1. CsCl-type CoSi [Pm-3m], -2.25% biaxial strain in the (001) plane, other dimensions held: r2SCAN (remark: without LO-TO splitting) highest Γ-point phonon frequency 328 1/cm; vs expt.: unstrained CoSi (P213): highest zone-centre phonon = 420 cm⁻¹ (single crystal, infrared reflectivity)
2. BaO [P42/mnm, tetragonal]: HSE06 mean atomic volume 27.1 A^3/atom
3. La2AgSi3 [P-6m2, hexagonal]: r2SCAN lattice constant a 4.260 Å, unit-cell parameter c 8.702 Å, mass per unit volume 5.705 g cm⁻³, average nearest-neighbour interatomic distance 2.727 Å
4. Nb2Se3Te [P-6m2, hexagonal]: PBEsol (remark: doubtful: it includes the strain energy of another functional's geometry) formation enthalpy -0.75 eV per atom
5. Cs4Cd2SeS3 [Cm, monoclinic]: r2SCAN (remark: doubtful) directionally averaged hole effective mass (harmonic mean) 1.910 m0
6. ZrNb2C2 [Immm]: HISS+SOC mean atomic volume 13.8 A^3/atom
7. LiI [P-3m1, trigonal], uniaxially strained by -1% along [1-100]: rev-vdW-DF2 strain energy 0.127 meV/atom, uniaxial stress σ (positive in tension) -0.123 GPa
8. SrAlB2O6 [R-3, rhombohedral]: PBEsol minimum optical phonon frequency ω_min at the Γ point (imaginary modes negative) 105.2 1/cm